According to hybrid DFT (HSE06), the (110) surface of MgVO3 [Cmcm] (18.6 Å film) has a calculated band-gap energy of 3.51 eV.
At the HISS level, the (100) surface of Mg3Y2Co2 [Cmmm] (9.3 Å film) shows a calculated band-gap energy of 0.00 eV.
According to HSE12s, the (100) surface of FeRhNi2 [I4/mmm] (7.1 Å film) has a calculated band-gap energy of 0.00 eV.
At the DFT-PBEsol level, the (11-20) surface of Hf2ZnN [R-3m] (6.4 Å film) shows a calculated band-gap energy of 0.00 eV.
According to hybrid DFT (HSE06), the (110) surface of Y3CoTe [No. 11] (13.8 Å film) has a calculated band-gap energy of 0.00 eV.
According to HSEsol, NaPSe3 [No. 2] has a calculated band-gap energy of 1.80 eV.
According to r2SCAN+D3(BJ)-ATM, the (100) surface of Rb2CdF2Cl2 [No. 139] (4.6 Å film) has a calculated band-gap energy of 4.69 eV.
According to hybrid DFT (HSE06), Zn2TaN3 [Cmc21] has a calculated band-gap energy of 3.61 eV. As measured, Zn2TaN3 (alloy, P63mc) has a band gap of 2.4 eV (film, UV-Vis absorption).
According to LAK, ordered ZrRhIn0.25Ga0.75 [No. 44] has a calculated band-gap energy of 0.00 eV.
At the hybrid DFT (HSE06) level, the (0001) surface of CoCu [No. 166] (16.4 Å film) shows a calculated band-gap energy of 0.00 eV.
According to hybrid DFT (HSE06), La2Hf [No. 71] has a calculated band-gap energy of 0.00 eV.
At the hybrid DFT (HSE06) level, the (001) surface of TaRhP [No. 62] (7.1 Å film) shows a calculated band-gap energy of 0.00 eV. In the lab, bulk TaRhP (C37 (Co2Si type), Pnma) shows a band gap of 0 eV (a metal, no gap).
According to DFT-PBEsol, the (100) surface of Sr4Bi2O [No. 107] (5.0 Å film) has a calculated band-gap energy of 0.52 eV.
According to hybrid DFT (HSE06), a (101) film of YNi2Cu4 (about 8 Å thick (on the ordered crystal's own axes)) has a calculated band-gap energy of 0.00 eV.
At the hybrid DFT (HSE06) level, the (11-20) surface of Hf4C2AsS [No. 187] (5.0 Å film) shows a calculated band-gap energy of 0.00 eV.
According to MS1, MgHfAs2 [No. 166] has a calculated band-gap energy of 0.00 eV.
According to DFT (r2SCAN), ordered In0.8Ga0.2As [No. 82] has a calculated band-gap energy of 0.21 eV. Measurements on In0.8Ga0.2As (alloy, zinc blende, F-43m) find a band gap of 0.55 eV (film, 77 K, photoluminescence).
According to hybrid DFT (HSE06), the (100) surface of Pb7Se6Te [No. 12] (13.6 Å film) has a calculated band-gap energy of 1.36 eV.
At the hybrid DFT (HSE06) level, LuTeH [No. 187] shows a calculated band-gap energy of 2.11 eV.
At the hybrid DFT (HSE06) level, a (100)-oriented slab of SrAu5Zn (about 11 Å thick, with Pd for the outermost Au) shows a calculated band-gap energy of 0.00 eV.
According to hybrid DFT (HSE06), Hf4Ru3Ir [No. 139] has a calculated band-gap energy of 0.00 eV.
According to r2SCAN-L, Ti2Sn3S4Se6 [No. 8] has a calculated band-gap energy of 0.45 eV.
At the TM level, MgAuBiTe3 [P21/m] shows a calculated band-gap energy of 0.00 eV.
According to hybrid DFT (HSE06), the (010) surface of Li3TaO4 [No. 12] (4.6 Å film) has a calculated band-gap energy of 2.47 eV. In the lab, bulk Li3TaO4 (alloy, Fm-3m) shows a band gap of 4.65 eV.